| Crystal | Space group | Case | Theory | Remark | Result | experiment |
|---|---|---|---|---|---|---|
| MnVN<sub>2</sub> | No. 166 | -2% uniaxial strain along [11-20] | DFT-PBE | - | electronic density of states near the Fermi level (within about 0.2 eV) 0.700 states/eV per atom; avg. Fermi velocity v<sub>F</sub> 3.554 10⁵ m/s; spin polarization near the Fermi level 8.99 %; largest on-site spin moment 2.591 μ_B; strain-induced change in total energy 4.301 meV per atom; σ (uniaxial, tension positive) -7.605 GPa | - |
| face-centered cubic Au | - | - | DFT-PBE | - | electronic density of states near the Fermi level (within about 0.2 eV) 0.285 states/eV per atom; avg. Fermi velocity v<sub>F</sub> 13.68 10⁵ m/s; arithmetic mean of the Voigt and Reuss shear moduli 20.59 GPa; Hill Young's modulus E<sub>H</sub> 58.66 GPa; elastic stiffness coefficient c<sub>11</sub> 142.1 GPa; elastic stiffness coefficient c<sub>12</sub> 123.7 GPa | shear modulus = 27 GPa, Young's modulus = 82.7 GPa (wrought), C11 = 194 GPa (single crystal), C12 = 163.1 GPa (single crystal, 300 K, adiabatic) |
| CsCl-type PdAl | - | - | DFT-PBE | - | electronic density of states near the Fermi level (within about 0.2 eV) 0.316 states/eV per atom; avg. Fermi velocity v<sub>F</sub> 10.61 10⁵ m/s | - |
| RuNiGe<sub>4</sub> | No. 166 | +1% uniaxial strain along [11-20] | DFT-PBE | - | electronic density of states near the Fermi level (within about 0.2 eV) 0.478 states/eV per atom; strain-induced change in total energy 0.295 meV per atom; σ (uniaxial, tension positive) 0.516 GPa | - |
| ScC<sub>2</sub> | No. 191 | on the lattice of ScB2 | DFT-r2SCAN | - | electronic density of states near the Fermi level (within about 0.2 eV) 0.467 states/eV per atom; avg. Fermi velocity v<sub>F</sub> 6.284 10⁵ m/s | - |
| MnAuSb | No. 216 | - | DFT-PBE | not the ground state | electronic density of states near the Fermi level (within about 0.2 eV) 0.477 states/eV per atom; avg. Fermi velocity v<sub>F</sub> 4.462 10⁵ m/s; spin polarization near the Fermi level -35.43 %; largest on-site spin moment 4.151 μ_B; Drude plasma energy ħω_p averaged over directions 3.948 eV; ⟨ρλ⟩ (orientational average) 19.54 10⁻¹⁶ Ω m² | ordered moment = 4.2 μB (for Mn) |
| NiHI | No. 194 | -1.5% uniaxial strain along [0001] | DFT (LDA) | doubtful | electronic density of states near the Fermi level (within about 0.2 eV) 0.492 states/eV per atom | - |
| CoPt<sub>2</sub>Ni | No. 119 | - | WC | - | electronic density of states near the Fermi level (within about 0.2 eV) 1.179 states/eV per atom; avg. Fermi velocity v<sub>F</sub> 2.900 10⁵ m/s; spin polarization near the Fermi level -56.81 %; largest on-site spin moment 1.841 μ_B | - |